Al4GaP5 (No. 8), neutral P vacancy (site 3 of 5), 30-atom host supercell by DFT (PBEsol) -> mean outward shift of the defect site's first shell of neighbours -0.216 Å, largest shift of a host atom 0.352 Å
InAgLi2 (No. 216), neutral Ag-on-Li antisite (next to 4 Ag and 4 Li), 32-atom simulation cell, with respect to the elemental phases by DFT (r2SCAN) -> formation energy 0.51 eV
γ-Si3N4 (No. 227) by DFT (PBE) -> static dielectric constant 12.8; vs measured: Si3N4 (amorphous): static permittivity 7.5
AlGa2As2Sb (No. 31) by DFT (PBEsol) (remark: without LO-TO splitting) -> highest zone-center phonon 356 cm⁻¹
Bi2O2Se (I4/mmm), (101) surface, 7.4 Å film by DFT (PBE) -> electron affinity 3.13 eV
Cu2WP2Cl2, neutral Cl vacancy in a sheet, 28-atom cell by r²SCAN+rVV10 (remark: doubtful) -> ionization energy 4.83 eV
Al2In3N5 (No. 160), Ti on the In site (site 2 of 3), 1/12 substitution by AM05 (remark: doubtful: it includes the strain energy of another functional's geometry) -> substitution energy -2.55 eV
TaNaCs2S4 (No. 70) by DFT (PBEsol) -> hole mass (harmonic mean over directions) 2.660 m_e
HfZr7N8 (I4/mmm), Sn substituting for Zr (site 3 of 3), 14.3% Sn by rSCAN -> density of states within about 0.4 eV of the Fermi level 0.303 states/eV per atom
rock-salt TiN (Fm-3m) by SCAN -> density of states within about 0.2 eV of the Fermi level 0.409 states/eV per atom, mean Fermi velocity 7.323 10⁵ m/s
CoRh (No. 187) by MACE-MPA-0 (machine-learned potential) -> volume 12.9 Å³ per atom
D022 TaPd3 (I4/mmm) by PET-MAD-S 1.6 (machine-learned potential) -> volume 15.2 Å³ per atom; vs measured: volume 15.01 Å³/atom (diffraction)
Lu2Si4TaNbO16 (No. 115) by DFT (PBE) -> electron effective mass 2.01 electron masses
zinc-blende CdSe (F-43m), (110) surface, 10.9 Å film by PBE+D4 -> ionization energy 5.70 eV; vs measured: CdSe (phase not stated): ionisation energy 6.62 eV (single crystal, (110) face, 1x1 surface)
Ti4SnGeO12 (C222) by DFT (PBEsol) -> mean distance from Ge to its 4 nearest neighbours 1.747 Å
tetragonal LaC2 (I4/mmm), (110) surface, 11.0 Å film by PET-MAD-S 1.6 (machine-learned potential) -> surface energy 0.61 J/m²